Computed values

formula	space group	case	functional	result	expt.
Sr3FeTa2O9	C2	-	PBE+U	unit-cell parameter a 9.825 Å; b lattice parameter 5.781 Å; cell parameter along the c axis 7.100 Å; β angle of the conventional unit cell 91.30 deg	-
Fe5Ga3Sn2	Cmcm	-	PBE	unit-cell parameter a 4.234 Å; b lattice parameter 12.26 Å; cell parameter along the c axis 11.67 Å	-
Cd2SeS	P-4m2	-	PBEsol	unit-cell parameter a 4.215 Å; cell parameter along the c axis 5.960 Å; ρ 5.267 g/cm^3; nearest-neighbor distance averaged over all atoms 2.561 Å; shortest Cd–X distance (X in the first shell) 2.540 Å; longest center-to-vertex distance in the Cd coordination polyhedron 2.624 Å	-
TiIr3O8	Cmmm	-2% uniaxial strain along [001]	PBEsol	unit-cell parameter a 6.440 Å; b lattice parameter 6.472 Å; cell parameter along the c axis 6.084 Å; ρ 9.855 g/cm^3; nearest-neighbor distance averaged over all atoms 1.955 Å; shortest Ti–X distance (X in the first shell) 1.947 Å	-
Mo2C	Pbcn	+2% biaxial strain in the (001) plane	PBE	unit-cell parameter a 4.834 Å; b lattice parameter 6.183 Å; cell parameter along the c axis 5.136 Å; ρ 8.824 g/cm^3; nearest-neighbor distance averaged over all atoms 2.092 Å; shortest Mo–X distance (X in the first shell) 2.092 Å	Mo2C (Pbcn): a = 4.737, b = 6.032, c = 5.202 Å (powder XRD, on the paper's own axes); unstrained Mo2C (β, orthorhombic, Pbcn): density 9.18 g/cm³
Tl8C4Te2SeS	R3m	+1% biaxial strain in the (11-20) plane	PBEsol	unit-cell parameter a 4.043 Å; cell parameter along the c axis 86.45 Å; ρ 8.421 g/cm^3; nearest-neighbor distance averaged over all atoms 2.406 Å; shortest S–X distance (X in the first shell) 2.650 Å; longest center-to-vertex distance in the S coordination polyhedron 2.844 Å	-
inverse Heusler Fe2NiSi	-	at 20 GPa	PBEsol	unit-cell parameter a 5.424 Å; ρ 8.260 g/cm^3; nearest-neighbor distance averaged over all atoms 2.349 Å; shortest Fe–X distance (X in the first shell) 2.349 Å; longest center-to-vertex distance in the Fe coordination polyhedron 2.349 Å; ΔV/V -7.378 %	Fe2NiSi (inverse Heusler, Hg2CuTi type, F-43m) at ambient pressure: a = 5.671 Å (XRD refinement)
NiPtCd2Al8	P2/m	-0.75% biaxial strain in the (001) plane	PBEsol	unit-cell parameter a 7.251 Å; b lattice parameter 4.150 Å; cell parameter along the c axis 7.552 Å; ρ 5.370 g/cm^3; nearest-neighbor distance averaged over all atoms 2.465 Å; shortest Pt–X distance (X in the first shell) 2.460 Å	-
rock-salt KCl	Fm-3m	-	PBEsol	unit-cell parameter a 6.262 Å; ρ 2.017 g/cm^3; nearest-neighbor distance averaged over all atoms 3.131 Å	a = 6.293 Å (fcc, 298 K), density 1.99 g/cm³ (300 K)
3R-MoS2	R3m	at 1.5 GPa	PBE+D3(BJ)	unit-cell parameter a 3.140 Å; cell parameter along the c axis 17.61 Å; ρ 5.303 g/cm^3; nearest-neighbor distance averaged over all atoms 2.393 Å; shortest S–X distance (X in the first shell) 2.393 Å; longest center-to-vertex distance in the S coordination polyhedron 2.394 Å	MoS2 (3R, R3m) at ambient pressure: density 5.0098 g/cm³ (single crystal); MoS2 (rhombohedral, R3m) at ambient pressure: a = 3.16, c = 18.45 Å
Sn3SiO8	R-3	+1.6% biaxial strain in the (0001) plane	PBEsol	unit-cell parameter a 7.018 Å; cell parameter along the c axis 8.746 Å; ρ 6.840 g/cm^3; nearest-neighbor distance averaged over all atoms 1.927 Å; shortest Sn–X distance (X in the first shell) 2.036 Å; longest center-to-vertex distance in the Sn coordination polyhedron 2.187 Å	-
TmFeSi3	Cmmm	-	PBE	unit-cell parameter a 3.937 Å; b lattice parameter 20.98 Å; cell parameter along the c axis 3.956 Å	-